formula & symmetry & case & measured & functional & remark & result \\
\hline
Nb2PtGa3 & P63/mmc & - & - & DFT (PBEsol) & without LO-TO splitting & ω$_{max}$(Γ) 329 cm^-1 \\
CaZnAl & C2/m & Au substituting for Zn, 1 in 12 & - & HSE06 hybrid DFT & - & ΔE$_{sub}$ -1.06 eV \\
cubic Ti$_{3}$Pd & Pm$\bar{3}$n & Hg on the Pd site, sublattice concentration 1/8 & - & DFT (PBEsol) & - & density of states within about 0.4 eV of the Fermi energy 1.278 states/eV per atom \\
hexagonal Co$_{4}$Ni$_{3}$ & P6$_{3}$/m & - & - & PET-OMat-S (machine-learned potential) & without LO-TO splitting & ω$_{max}$(Γ) 282 cm^-1 \\
hexagonal Ti$_{3}$Nb$_{2}$Ge$_{3}$ & P6$_{3}$/mcm & - & - & DFT (PBEsol) & - & density of states within about 0.4 eV of the Fermi energy 0.730 states/eV per atom \\
hexagonal Ta$_{2}$CN & P$\bar{6}$m2 & (11$\bar{2}$0) facet, slab thickness = 8.9 Å & - & r2SCAN+rVV10 & doubtful: it includes the strain energy of another functional's geometry & surface energy per unit area 3.20 J/m² \\
cubic Y$_{4}$Ir$_{7}$Ge$_{6}$ & Im$\bar{3}$m & neutral interstitial Ir, supercell size: 34 atoms & - & MS-PBEl & - & density of states within about 0.4 eV of the Fermi energy 0.372 states/eV per atom \\
orthorhombic chromium(IV) oxide & Pnma & S on the O site (site 2 of 2), 12.5% S doping & - & DFT (PBEsol) & doubtful: the k-mesh, or the interpolation on it, may be too coarse & total magnetization of the cell 8.166 Bohr magnetons \\
hexagonal YCuIn & P$\bar{6}$2m & (10$\bar{1}$0) facet, slab thickness = 6.4 Å & - & DFT (PBEsol) & - & electron work function 3.29 eV \\
tetragonal Cs$_{2}$SnCl$_{2}$At$_{2}$ & I4/mmm & F on the Cl site, sublattice concentration 1/10 & - & DFT-LDA & - & ΔE$_{sub}$ -1.41 eV \\
hcp elemental ruthenium & P6$_{3}$/mmc & (10$\bar{1}$1) facet, slab thickness = 8.2 Å & Ru (P63/mmc): work function = 4.6 eV (polycrystal) & r2SCAN meta-GGA & - & electron work function 4.96 eV \\
rhombohedral Ce$_{2}$Fe$_{12}$Co$_{5}$ & R$\bar{3}$m & neutral vacancy on the Fe sublattice (9-fold site), 38-atom cell, chemical potentials of the pure elements & - & DFT (PBEsol) & doubtful & formation energy E$_{f}$ 1.79 eV \\
zircon-type scandium orthovanadate & - & - & bulk modulus = 178 GPa (zircon, 300 K, high-pressure powder XRD) & r2SCAN meta-GGA & - & B$_{0}$ 164 GPa \\
PtAg3 & R-3m & (11-20) surface, 8.4 Å film & - & HSE06 hybrid DFT & doubtful & density of states within about 0.2 eV of the Fermi energy 0.290 states/eV per atom \\
tetragonal Pd$_{4}$As & P$\bar{4}$2$_{1}$c & (101) facet, slab thickness = 7.6 Å & - & PET-OMat-S (machine-learned potential) & - & surface energy per unit area 1.26 J/m² \\
ilmenite-type magnesium metagermanate & - & Zr on the Mg site, sublattice concentration 1/8 & - & r2SCAN meta-GGA & - & unit cell dimension a 5.019 Å; lattice parameter c 13.80 Å; average distance from the dopant site to its 6 nearest neighbors 2.160 Å; ΔV$_{atom}$/V$_{atom}$ 3.580 % \\
orthorhombic magnesium tetraboride & Pnma & Cu on the Mg site, sublattice concentration 1/8 & - & MACE-MPA-0 (machine-learned potential) & - & ΔE$_{sub}$ 1.28 eV \\
rhombohedral Zr$_{2}$Ti$_{3}$Ir & R$\bar{3}$m & - & - & r2SCAN meta-GGA & - & unit cell dimension a 5.592 Å; lattice parameter c 12.18 Å \\
LiInSi$_{2}$O$_{6}$ clinopyroxene & - & (001) facet, slab thickness = 10.1 Å & - & r2SCAN meta-GGA & - & electron affinity χ 4.01 eV \\
trigonal InGa$_{5}$S$_{6}$ & P3m1 & Zn on the In site, sublattice concentration 1/4 & - & HSE06+D3(BJ) & - & computed widest band gap in the vicinity of the Fermi level 1.902 eV; max. atomic spin moment m$_{s}$ 0.118 Bohr magnetons \\
orthorhombic Mo$_{3}$CrC$_{4}$ & Imm2 & (100) facet, slab thickness = 7.1 Å & - & DFT-LDA & - & electron work function 4.60 eV \\
monoclinic Cs$_{2}$RbInI$_{4}$ & P2/m & Hg on the In site, sublattice concentration 1/4 & - & HSE06 hybrid DFT & - & ΔE$_{sub}$ 1.32 eV \\
cubic chromium disulfide & Pa$\bar{3}$ & Cl on the S site, 12.5% Cl doping & - & DFT (PBEsol) & - & density of states within about 0.4 eV of the Fermi energy 0.443 states/eV per atom; spin polarization ratio near the Fermi energy -24.85 %; total magnetization of the cell 8.716 Bohr magnetons; max. atomic spin moment m$_{s}$ 2.270 Bohr magnetons \\
monoclinic Mg$_{4}$Au$_{6}$InHg & P2/m & - & - & DFT (PBEsol) & - & B$_{0}$ 99 GPa \\